First-principles data

| Compound | Symmetry | System | Functional | Remark | Result | measured |
|---|---|---|---|---|---|---|
| florenskyite (TiFeP) | - | - | DFT-PBE | - | formation energy -1.08 eV/atom | - |
| orthorhombic Cd3SSeTe | Imm2, #44 | - | optB88-vdW | - | mean electron effective mass 0.06 m_e | - |
| TiAg | P4/nmm | - | DFT-PBEsol | - | lowest optical phonon at the zone centre (negative if imaginary) 142.7 cm⁻¹ | - |
| Fe7Co3Pd3Ni | P4mm | +3.6% biaxial strain in the (001) plane | DFT-PBE | - | net magnetic moment 1.93 μB/atom | - |
| monoclinic Sn4S5Se3 | Cm, #8 | uniaxial strain ∥ [010]: -3% | PBE+D3(BJ) | - | longest distance from Sn to its first shell of neighbours 2.716 Å; mean transverse strain 0.845 % | - |
| tetragonal SrTaRu2Si2 (strontium tantalum ruthenium silicide) | P4mm, #99 | - | DFT-r2SCAN | - | density of states within about 0.2 eV of the Fermi level 0.609 states/eV per atom | - |
| B-tantala | C2/c, #15 | - | SevenNet-0 (machine-learned potential) | - | volume 12.4 Å³/atom | Ta2O5 (Pmmm): volume 12.73 Å³/atom (diffraction) |
| Zn5S3Se2 | R3m | - | DFT-PBEsol | - | mean electron effective mass 0.14 m_e | - |
| rhombohedral NbRe3S4Te4 | R3m, #160 | - | r2SCAN+SOC | - | density of states within about 0.4 eV of the Fermi level 0.366 states/eV per atom | - |
| In3AlN4 | Pc | -1% biaxial strain in the (001) plane | DFT-r2SCAN | - | volume 14.0 Å³/atom | - |
| CaCrF4 | I4/mcm | no spin | AM05+U | doubtful: it includes the strain energy of another functional's geometry | energy relative to the ferromagnetic start 3600 meV per Cr atom | - |
| Sb2SSeI2 | Pmn21 | +2.4% uniaxial strain along [010] | HSE06@PBE | - | calculated band gap 2.11 eV | - |
| rhombohedral ScGaMgO4 (scandium gallium magnesium oxide) | R3m, #160 | under biaxial strain of +1.5% in the (10-10) plane | DFT-PBE | - | energy relative to the unstrained cell 3.512 meV/atom; mean in-plane stress, positive in tension 3.433 GPa | - |
| NaNO2 | Imm2 | - | DFT-PBEsol | - | volume 13.3 Å³/atom | volume 13.00 Å³/atom (30 K, diffraction) |
| tetragonal KLaTi2O6 (potassium lanthanum titanium oxide) | P4/mmm, #123 | - | DFT-PBEsol | doubtful | hole mass (harmonic mean over directions) 1.185 m_e | - |
| In2Al4N3Sb3 | P3m1 | at 4 GPa | DFT (LDA) | - | calculated band gap 0.00 eV | - |